When HgIO3 in P-1 is calculated with r2SCAN+rVV10, the highest zone-centre vibrational wavenumber excluding the longitudinal-optical (LO) shift is 807 1/cm, the dominant Raman peak position (120–400 cm⁻¹ window) is 291 1/cm, the Raman scattering efficiency of the strongest peak in the 120–400 cm⁻¹ range is 197.3 10⁻⁹ per cm and steradian, the total Raman efficiency S_tot in the 120–400 cm⁻¹ window without LO lines is 905.5 10⁻⁹ per cm and steradian and the area of the dominant Raman band in the 120–400 cm⁻¹ window normalised to the whole-spectrum area is 4 %.
We ran a learned potential, at 300 K with vibrations, on a structure that the potential relaxed and DFT didn't on orthorhombic Ca2Pd3Ge4 in Cmcm and found that its volume at 300 K from a machine-learned potential including vibrational effects is 19.31 Å3/atom.
We ran r2SCAN+rVV10 on rhombohedral AuScGeTe3 in R3m and found that its net spin moment is 0.00 μB per atom.
When monoclinic Na3Cd2TaO6 in C2/m is calculated with DFT (r2SCAN), the net spin moment is 0.00 μB per atom.
We ran hybrid DFT (HSE06) on tetragonal InVO4 in I41/amd and found that its calculated band gap Eg is 4.16 eV.
We ran DFT (PBEsol) on rhombohedral TbSc4S5 in R-3m and found that its logarithmic average phonon frequency ω_log is 17.3 meV, its defect-free London length λL is 41 nm, its coherence length ξ of the defect-free superconductor is 112 nm, its relative width of the superconducting gap distribution on the Fermi surface is 51 % and its λ × mean-squared phonon energy is 305 meV².
When alpha-AgVO3 is calculated with G0W0@r2SCAN, before the exciton, the calculated Eg (G0W0, no excitonic correction) is 3.29 eV.
When hexagonal BaSi2 in P63/mmc is calculated with PBEsol, Reuss's bound at 300 K, the Reuss-averaged bulk modulus at 300 K (PBEsol) is 55.2 GPa. Experimentally, BaSi2 (Pnma) has a bulk modulus of 27.94 GPa (powder, high-pressure X-ray diffraction).
When tetragonal Li2CuTaSe4 in P-42m is calculated with DFT (r2SCAN), the net spin moment is 0.00 μB per atom.
When hexagonal BaNb2WSe6 in P-6 is calculated with r2SCAN+rVV10, the volume per atom is 25.3 Å3/atom.
When monoclinic RbAu(SeO4)2 in C2/m is calculated with r2SCAN+rVV10, the net spin moment is 0.00 μB per atom.
We ran r2SCAN+rVV10 on orthorhombic RbTlCl in Cmcm and found that its formation enthalpy is -1.42 eV atom⁻¹.
We ran DFT (r2SCAN) on tetragonal LaRu2Si2 in I4/mmm and found that its volume per atom is 17.8 Å3/atom.
When rhombohedral FeO(OH) in R3m is calculated with DFT (r2SCAN), the net spin moment is 0.00 μB per atom.
When tetragonal CsB(OH)4 in P4212 is calculated with DFT (r2SCAN), the formation enthalpy is -1.63 eV atom⁻¹.
When ZrCl2F in Cmcm is calculated with r2SCAN+rVV10, the volume per atom is 23.2 Å3/atom.